DFT results

Calculations on Cd substituting for Zn (site 1 of 4) in MgZn7O8 (C2/m) (1 in 21) with DFT-LDA (remark: doubtful: it includes the strain energy of another functional's geometry) yield a ΔE_sub of 1.33 eV. With WC, we obtain for the (11-20) face of hexagonal Zr4InC2S (No. 187) (slab thickness = 5.0 Å) an E_vac − EF of 3.15 eV. With r²SCAN, we obtain for Ga substituting for Al in Sc9ZrAl2 (P4/mmm) (1 in 4) a density of states within about 0.4 eV of the Fermi energy of 1.253 states/eV per atom. With GGA-PBEsol, we obtain for the (110) face of tetragonal TaNbWMo (No. 99) (slab thickness = 9.0 Å) an E_vac − EF of 4.68 eV. Calculations on triclinic Co4Se4BrCl3 (No. 1) with rVV10 (remark: doubtful: it relaxed to a cell whose proportions differ from the given one's by over 8%) yield a V/N of 19.8 Å³ per atom. Calculations on Hg substituting for Zn (next to 8 Pt and 4 Zn) in Pt5Zn3 (Cmmm) (8.33% Hg) with r²SCAN yield an a of 7.450 Å, a unit cell dimension b of 7.951 Å, a unit cell dimension c of 3.983 Å, an average distance from the impurity site to the 12 nearest atoms of 2.821 Å and a lattice volume change on a per-atom basis of 1.606 %. Calculations on SnPSe3 (Pc) with HSE12 yield a calculated largest gap near EF of 1.931 eV and a calculated HOMO-LUMO energy gap ΔEHL of 1.931 eV. Experimentally, SnPSe3 (Pc) has a band gap of 2.0 eV (77 K). With vdW-DF-C09, we obtain for tetragonal VTa2Si2 (No. 127) (remark: doubtful: it includes the strain energy of another functional's geometry) a ΔEf of -0.55 eV/atom. With r²SCAN, we obtain for As_N in cubic Hf3ZrCN3 (No. 221) (on 1 of 12 sublattice sites) a density of states within about 0.4 eV of the Fermi energy of 0.280 states/eV per atom. With vdW-DF3-opt2, we obtain for the (001) face of orthorhombic TiTa5W6 (No. 71) (slab thickness = 20.3 Å) a density of states within about 0.2 eV of the Fermi energy of 0.937 states/eV per atom. Calculations on Mg_Al (next to 4 P) in rhombohedral InAl3P3Sb (No. 160) (on 1 of 12 sublattice sites) with rVV10 yield a ΔE_sub of 0.11 eV. With GGA-PBEsol, we obtain for orthorhombic Sr4SeTe3 (No. 65) a mh* (harmonic average over directions) of 0.363 mₑ, a G_VRH of 23.28 GPa, a VRH-averaged elastic modulus E of 57.89 GPa, a Voigt-Reuss-Hill Poisson ratio ν_VRH of 0.243, a longitudinal sound velocity vl (polycrystalline) of 3.752 km/s and an aggregate shear-wave velocity VS of 2.186 km/s. Calculations on the (100) face of tetragonal AgBiF4 (No. 109) (slab thickness = 11.5 Å) with HSE yield a calculated band-gap energy of 3.82 eV. With r²SCAN, we obtain for Bi_Ta in anti-CdI2-type Ta2C (on 1 of 18 sublattice sites) a density of states within about 0.4 eV of the Fermi energy of 0.276 states/eV per atom. With r2SCAN+rVV10, we obtain for Si_C (next to 3 Ta and 3 V) in rhombohedral TiTa2VC3 (No. 160) (on 1 of 12 sublattice sites) a ΔE_sub of 2.11 eV. With HSE, we obtain for the (110) face of tetragonal La5PtZn4 (No. 123) (slab thickness = 5.2 Å) (remark: doubtful: it includes the strain energy of another functional's geometry) a surface energy σ of 0.85 J m⁻². With DFT-LDA, we obtain for Mg_Zn^× (site 4 of 5) in monoclinic MgZn5SSe5 (No. 6) (24-atom supercell) a calculated largest gap near EF of 1.278 eV and a calculated HOMO-LUMO energy gap ΔEHL of 1.278 eV. With SevenNet-l3i5 (machine-learned potential), we obtain for Sn_Ge in rhombohedral Sr3GeN3 (No. 148) (on 1 of 6 sublattice sites) a ΔE_sub of 0.93 eV. With r²SCAN, we obtain for v_Si^× in orthorhombic TaWSi (No. 62) (24-atom supercell) an average outward movement of the atoms coordinating the defect site of -0.062 Å and a maximum host-atom displacement Δr_max of 0.111 Å. Calculations on orthorhombic SrZn3 (No. 59) with GGA-PBEsol yield a V/N of 21.4 Å³ per atom. With HSE, we obtain for the (111) face of cubic Ca2Rh6B (No. 225) (slab thickness = 4.7 Å) an E_vac − EF of 3.62 eV. With vdW-DF-cx, we obtain for Ge_Si^× in tetragonal Hf4GeSi (No. 97) (24-atom supercell) a density of states within about 0.4 eV of the Fermi energy of 0.451 states/eV per atom. Calculations on the (10-11) face of rhombohedral Fe2Sb3 (No. 167) (slab thickness = 5.2 Å) with r²SCAN (remark: doubtful) yield an E_vac − EF of 4.68 eV. With HSE, we obtain for PbCd3Se4 (Cm) a V/N of 29.9 Å³ per atom.